With DFT (PBEsol), we obtain for 2H-silicon carbide (+1% uniaxial strain along [0001], other dimensions held) a computed Eg of 2.10 eV. In the lab, unstrained SiC (2H, P63mc) shows a band gap of 3.2 eV.
Calculations on ordered Al0.75Ga0.25N (space group #221) (+0.75% biaxial strain in the (001) plane) with DFT (PBEsol) yield a computed Eg of 1.68 eV. Measurements on Al0.75Ga0.25N (alloy, wurtzite, P63mc) find a band gap of 5.25 eV (film, 300 K, deep-UV photoluminescence).
Calculations on hcp ruthenium (space group #194) (+3% biaxial strain in the (10-10) plane) with DFT (PBEsol) yield a computed Eg of 0.00 eV. When unstrained Ru (hexagonal, P63/mmc) is measured, the band gap is 0 eV (a metal, no gap).
With DFT (PBE), we obtain for T′-Nd2CuO4 (space group I4/mmm) (-3% biaxial strain in the (001) plane) a computed Eg of 0.00 eV.
With HSE06@PBE, we obtain for MgBe2As2 (space group #164) a computed Eg of 0.98 eV.
With DFT (PBEsol), we obtain for zirconium disulfide (space group #194) a computed Eg of 0.00 eV. As measured, ZrS2 (P-3m1) has a band gap of 1.68 eV (n-type).
With SCAN, we obtain for CuZn (space group #166) a computed Eg of 0.00 eV. As measured, CuZn (Pm-3m) has a band gap of 0 eV (metallic, no gap).
With HSE06@PBE, we obtain for β-tin nitride a computed Eg of 1.31 eV. In the lab, Sn3N4 (Fd-3m) shows a band gap of 1.6 eV (powder, soft X-ray absorption and emission spectroscopy).
With r2SCAN meta-GGA, we obtain for Hf2ZrNb2N5 (space group #166) (+2% biaxial strain in the (0001) plane) a computed Eg of 0.00 eV.
With rSCAN, we obtain for ordered Ga0.5Al0.5N (space group #123) a computed Eg of 1.72 eV.
Calculations on Zn2Al2O5 (space group #194) (at 12 GPa) with HSE06 hybrid DFT yield a computed Eg of 4.13 eV.
With B3LYP, we obtain for TaNb3As2Sb2 (space group #8) a computed Eg of 0.54 eV.